DFT results

| Crystal | Symmetry | System | Method | Remark | Result | observed |
|---|---|---|---|---|---|---|
| K2InBiCl6 | R3, rhombohedral | - | r2SCAN+D3(BJ) | - | calculated width of the largest electronic gap close to EF 2.670 eV; calculated energy gap between occupied and unoccupied states 2.670 eV | - |
| (1 0 0) ZrSnO4 surface | I-4m2, tetragonal | 9.9 Å thick film | HSE06 | - | ionization potential 7.48 eV | - |
| MgPb2I6 | C2/m, monoclinic | atomically thin sheet, layer number N = 1 | HSE06+D3 | - | mean distance to the closest neighbouring atom 3.060 Å; separation of the outermost nuclei along the surface normal 3.862 Å; a 4.424 Å; cell parameter along the b axis 23.46 Å | - |
| Zr2AuB2 | Cmmm | Sc substituting for Zr, 1 in 12 | PBEsol | - | substitution energy 0.26 eV | - |
| (0 0 1) Sc2CuS surface | Cmcm, orthorhombic | 11.2 Å thick film | optB88-vdW | - | E_vac − EF 3.09 eV | - |
| Rb2Ba3Cu2Sb2S10 | C2/m, monoclinic | neutral hydrogen interstitial defect (H_i), 38-atom host supercell, chemical potentials taken from the elemental phases | PBEsol | doubtful: it relaxed to a cell whose proportions differ from the given one's by over 8% | E_form 0.48 eV | - |
| ordered In0.625Ga0.375Se0.875S0.125 | P1, triclinic | cadmium replacing gallium (Cd_Ga) (site 2 of 3), 1/6 substitution | rVV10 | doubtful: the moment doesn't fit the electron count, so bands are partly filled on this k-mesh | total magnetization of the cell 0.504 μ_B; largest single-site spin moment (m_max) 0.035 μ_B | - |
| Hf5Zn3 | P4/mmm, tetragonal | - | r2SCAN | - | a 3.234 Å; lattice parameter c 14.58 Å; density 11.86 g/cc; mean distance to the closest neighbouring atom 2.877 Å; separation of the closest pair of atoms 2.852 Å | - |
| (1 0 0) Zr3As2 surface | Pnma, orthorhombic | 10.5 Å thick film | HSE06 | - | E_vac − EF 3.77 eV | - |
| AuGeTe4 | - | (100) slab, ~10 Å thick, indexed on the ordered crystal's axes | PBEsol | - | N(E) within ~0.2 eV of EF 0.613 states/eV per atom | - |
| black zinc diphosphide | - | aluminum replacing phosphorus (Al_P) (site 3 of 4), 1/16 substitution | DSH+SOC | - | calculated width of the largest electronic gap close to EF 0.517 eV; calculated energy gap between occupied and unoccupied states 0.517 eV | undoped ZnP2 (P21/c): band gap 1.6 eV (a direct gap, at an unstated temperature, from exciton absorption spectra) |
| (1 1 0) D4-ordered silver antimony telluride surface | - | 15.0 Å thick film | LDA | doubtful: it includes the strain energy of another functional's geometry | E_surf 0.42 J/m² | - |
| La2Lu4IrTe2 | Amm2, orthorhombic | - | optPBE-vdW | - | cell volume per atom 28.0 Å³/atom | - |
| V2Sn3Se10 | C2/m, monoclinic | atomically thin sheet, layer number N = 1 | r2SCAN | doubtful: it includes the strain energy of another functional's geometry | heat of formation -0.51 eV/atom | - |
| Co3Ga4 | R-3m | - | PBEsol | - | N(E) within ~0.4 eV of EF 0.719 states/eV per atom | - |
| Tl5InS4 | C2/m, monoclinic | atomically thin sheet, layer number N = 1 | HSE06 | - | ionization potential 4.70 eV | - |